Calculated properties

Formula; Space group; Case; Method; Remark; Volume per atom [Å³/atom]; experiment
GaBNAs; P-6m2, No. 187; -; LDA; -; 16; -
Zr2VCr; R-3m, No. 166; -; HISS; doubtful; 20; -
NiCoSe2; R-3m, No. 166; -; MS-PBEl; -; 18; -
ZnSiP2; Cm, No. 8; -; PBEsol; -; 19; -
LaAuGa2; R-3m, No. 166; -; AM05; -; 21; -
CuAu-ordered Ga0.5Al0.5As; -; at 3 GPa; GFN1-xTB (tight binding); -; 22; -
CdGePBi; I212121, No. 24; -; PBEsol; -; 27; -
K2H2S; I4/mmm, No. 139; -; PBEsol; -; 20; -
Pb3SnO6; R-3, No. 148; -; PBEsol0; -; 14; -
TaAgPtZn; I-4m2, No. 119; -; HSE06; doubtful: it relaxed to a cell whose proportions differ from the given one's by over 8%; 16; -
TiSi; Cmcm, No. 63; -; LDA; -; 14; -
AgAl3; Pmmm, No. 47; -; r2SCAN; -; 16; -
TaTiRu3; Cmcm, No. 63; -; PBEsol; -; 15; -
NbMo2; Cmme, No. 67; -; r2SCAN; -; 16; -
Cu2InGaTe4; I-42m, No. 121; -; r2SCANh; -; 29; -
PdNiF6; R-3, No. 148; -; MACE-MPA-0 (machine-learned potential); -; 13; -
InSnBi; F-43m, No. 216; -; HSE06; -; 34; -
K4Cu4SeS3; Imm2, No. 44; -; r2SCAN; -; 22; -
MgHfCuZn; F-43m, No. 216; -; r2SCAN; -; 16; -
Ti3Ru; Cmcm, No. 63; -; MACE-MPA-0 (machine-learned potential); -; 16; -
Rb2ZnO2; Ibam; -; BEEF-vdW; -; 20; Rb2ZnO2 (P21/c): volume 21.15 Å³/atom (diffraction)
RhSn2; Fm-3m; +2% biaxial strain in the (001) plane; r2SCAN+rVV10; -; 22; unstrained RhSn2 (I4/mcm): volume 19.37 Å³/atom (diffraction)
ordered In0.75Ga0.25; Pm-3m, No. 221; -; PET-OMat-S (machine-learned potential); -; 25; -
Ti3Mo2Pt; P4/mmm, No. 123; at 4 GPa; PET-OMat-S (machine-learned potential); -; 15; -